compound, space group, system, theory, calculated bandgap [eV], measured
rock-salt CaO, Fm-3m, "(110) biaxial strain, ε = -2.4%", r2SCAN, 4.08, unstrained CaO (Fm-3m): band gap 7.0 eV